DFT results

| Formula | Space group | Case | Functional | Remark | Result | measured |
|---|---|---|---|---|---|---|
| monoclinic TiCrN2 | P2/m, No. 10 | - | DFT (PBEsol) | - | DOS within ~0.4 eV of EF 0.426 states/eV per atom; DOS spin polarization near EF 0.30 %; largest single-site spin moment (m_max) 2.210 μ_B | - |
| orthorhombic MgAu2SiS4 | Pmn21, No. 31 | - | DFT (PBE) | - | volume 23.4 Å³ per atom | - |
| 1T'-TaTe2 | - | - | DFT-LDA | - | DOS within ~0.2 eV of EF 0.393 states/eV per atom | - |
| HfTi4N5 | R-3m | +1% biaxial strain in the (0001) plane | PET-OMAD-S (machine-learned potential) | - | total energy per atom referenced to zero strain 2.521 meV atom⁻¹; average in-plane normal stress (+ tensile, − compressive) 4.053 GPa | - |
| trigonal CdHgZn2S4 | P3m1, No. 156 | - | HSE06 hybrid DFT | - | calculated electronic band gap 1.83 eV | - |
| orthorhombic WRu4Ir | Amm2, No. 38 | [100] axis strained uniaxially by -1.2% | PET-OMat-S (machine-learned potential) | - | volume 14.2 Å³ per atom | - |
| Dy2IrNi | Fm-3m | +0.5% uniaxial strain along [001] | DFT (PBEsol) | doubtful: the cells may be in different spin or electronic states, so their differences needn't come from the stated change | DOS within ~0.2 eV of EF 3.194 states/eV per atom; avg. Fermi velocity vF 1.059 10⁵ m/s; DOS spin polarization near EF -85.54 %; total energy per atom referenced to zero strain -29.80 meV atom⁻¹; axial stress under uniaxial loading (tensile positive) -0.407 GPa | - |
| tetragonal PbZnSSe | P4/mmm, No. 123 | - | DFT (PBEsol) | - | DOS within ~0.2 eV of EF 0.217 states/eV per atom; avg. Fermi velocity vF 7.323 10⁵ m/s | - |
| trigonal Ge2Y2O5 | P-3m1, No. 164 | - | rVV10 | - | electron effective mass m* 0.41 mₑ | - |
| AgInSSe | Cc | - | PBEsol0 | - | calculated minimum direct band gap 1.706 eV | - |
| orthorhombic ordered GaP0.375As0.625 | Amm2, No. 38 | - | DFT (PBEsol) | - | formation enthalpy -0.34 eV per atom | - |
| tetragonal TaGa3 | I4/mmm, No. 139 | - | TPSS | - | volume 15.6 Å³ per atom | volume 16.05 Å³/atom (diffraction) |